{"formula": "Au4Cu2Li3", "sg": "C2/m", "xc": "r2SCAN", "remark": "doubtful: it includes the strain energy of another functional's geometry", "E_form [eV atom⁻¹]": -0.3}
{"formula": "face-centered cubic Ru", "case": "-0.5% (111) biaxial strain", "xc": "PBEsol", "volume [Å³/atom]": 13, "experiment": "unstrained Ru (P63/mmc): volume 13.57 Å³/atom (diffraction)"}
{"formula": "double perovskite Sr2TiMoO6", "sg": "Fm-3m", "xc": "r2SCAN+SOC", "density of states N(E) averaged over approximately EF ± 0.2 eV [states/eV per atom]": 0.333}
{"formula": "AuGaSe2", "sg": "P42/m", "xc": "PBEsol", "electron effective mass [m_e]": 0.66}
{"formula": "VPt2S6", "sg": "P-3m1", "case": "at 8 GPa", "xc": "LDA", "total magnetic moment per atom [μ_B/atom]": 0.1}
{"formula": "VW3", "sg": "Immm", "case": "-0.8% (010) biaxial strain", "xc": "r2SCAN", "volume [Å³/atom]": 15}
{"formula": "C18H4F4N4S4", "sg": "P-1", "case": "under 3 GPa", "xc": "revM06", "calculated band gap Eg [eV]": 3.1}
{"formula": "VMoCr2C2", "sg": "Pm", "xc": "SevenNet-l3i5 (machine-learned potential)", "remark": "without LO-TO splitting", "highest optical phonon frequency at Γ [cm-1]": 661}